Computed values

Cs₃YBi₂ (Ibam) by r2SCAN → volume 53.5 Å³/atom
BiTe₂ (C2/m), temperature: 600, bands: hse06, carriers: electrons, doping: 19 by r2SCAN's bands fitted to HSE06's (with spin-orbit coupling) → band gap of the bands used, in HSE06 with spin-orbit coupling 0.15 eV
Hg₂W₃MoSe₈ (P-3m1), temperature: 600, bands: hse06, carriers: electrons, doping: 19 by AMSET without the carriers' screening of phonons (r2SCAN's bands fitted to HSE06's, with spin-orbit coupling) → Seebeck coefficient with 10¹⁹ electrons per cm³ at 600 K by AMSET -483 μV/K
W₃Mo₃S₂₀ (Pm), carriers: holes by HSE06 → hole mass in HSE06, in the lightest direction 0.34 mₑ, assured density-of-states mass of the holes in HSE06 0.77 mₑ, complexity factor of the holes in HSE06 1.7, assured complexity factor of the holes in HSE06 1.7, least vertical distance from the holes' band to the next, near its edge, in HSE06 0.08 eV
Cu₂B₂TeSe₃ (P2₁), (20-1) facet by r2SCAN → surface energy 0.31 J/m2
Ca₃Mg₆Ge₂Si₃ (P6₃/m) by r2SCAN → density 2.70 g/cm³, energy above competing phases 34 meV/atom, cohesive energy 3.16 eV/atom
Be₃BrCl₅ (Pna2₁) by HSE06+D3 → calculated band gap 7.42 eV
Li3Zr2TiRh3Sn2Ge (Imm2) by r2SCAN+rVV10 → energy above competing phases 15 meV/atom
Ni2ZnIn (Fm-3m) by PBEsol → energy of formation -0.17 eV/atom
1T-GeS₂ (P-3m1) by r2SCAN+rVV10 → calculated band gap 0.93 eV; vs experiment: GeS2 (phase not stated): band gap = 3.4 eV
Hf7SiO16 (P1) by the Bethe-Salpeter equation for an X-ray absorption spectrum (on r2SCAN's bands) (remark: at one of O's 32 sites) → cross-section at the first peak of the O K edge by the Bethe-Salpeter equation 1.73 Mb
YBiTe3 (R-3m) by r2SCAN+rVV10 → density 6.47 g/cm³, energy above competing phases 37 meV/atom, cohesive energy 3.82 eV/atom; vs experiment: YBiTe3 (Bi2Te2S type, R-3m): density = 6.7 g/cm³ (X-ray density)
ZnAl2TiN4 (Pmn21) by r2SCAN → static permittivity 10.9
Fe8OsBe6Si9 (Cmmm) by r2SCAN with spin-orbit coupling → inversion energy by r2SCAN (negative if inverted) -0.07 eV
ThFe₄Sb₁₂ (Im-3) by DD-r2SCANH with spin-orbit coupling → calculated band gap 0.67 eV
perovskite BaZrS₃ by Boltzmann equation in r2SCAN+rVV10 → share of the lattice thermal conductivity that is tunnelling between modes at 300 K by the Boltzmann equation in r2SCAN 22.00 %, ratio of the best direction's lattice thermal conductivity to the worst's at 300 K by the Boltzmann equation in r2SCAN 1.15, lattice thermal conductivity in its worst direction at 300 K by the Boltzmann equation in r2SCAN 1.84 W/(m K), mean width of the phonons, as a share of their frequency, at 300 K by the Boltzmann equation in r2SCAN 4.40 %, mean lattice thermal conductivity at 300 K by the Boltzmann equation in r2SCAN 1.97 W/(m K); vs experiment: thermal conductivity = 1.55 W/(m K) (295 K, time-domain thermoreflectance)